LuScSi2S7 (space group C2, #5), under 8 GPa by r²SCAN -> orientationally averaged effective hole mass (harmonic average) 0.561 m_e
w-BN (space group P63mc, #186) by GGA-PBE -> volume 6 Å³ per atom; vs experiment: BN (F-43m): volume 5.91 Å³/atom (diffraction)
LiCo4PBi2 (space group P4/mmm) by WC (remark: doubtful) -> volume 19 Å³ per atom
copper cadmium indium oxide (CuCdInO3) (space group P3m1, #156), under 10 GPa by r²SCAN -> volume 12 Å³ per atom
tungsten cadmium tin selenide (W6CdSnSe6) (space group P-6, #174) by PET-OMat-S (machine-learned potential) -> bulk modulus B 43 GPa
TaAl intermetallic (space group P4/mmm, #123) by GGA-PBE -> heat of formation -0.2 eV per atom; vs experiment: TaAl (phase not stated): formation enthalpy -19.2 kcal/mol, or -0.416 eV/atom (298 K)
yttrium tantalum oxide (YTaO4) (space group P-4m2, #115) by GGA-PBEsol -> heat of formation -3.2 eV per atom; vs experiment: YTaO4 (M' monoclinic, P2/c): formation enthalpy -2067 kJ/mol (powder, 298 K, oxide melt solution calorimetry with literature oxide enthalpies)
tungsten molybdenum selenide (W3MoSe8) (space group Imm2, #44), -1% isotropic strain within the (001) plane by GFN1-xTB (tight binding) (remark: doubtful) -> conduction-band effective mass 0.67 m_e
GeHfO3 (space group Pm-3m, #221), at the lattice parameters of GeTiO3 by GGA-PBE -> min. optical phonon freq. at Γ (imag. as negative) -263.6 cm^-1
lead hafnium zirconium oxide (Pb2HfZrO6) (space group I4/m, #87) by GGA-PBE -> orientationally averaged effective hole mass (harmonic average) 0.807 m_e
Ca3InFeO6 (space group R-3c) by r²SCAN -> magnetic moment 0.0 μB per atom
TiSeTe, 2D form by r²SCAN (remark: doubtful) -> vacuum work function 4.9 eV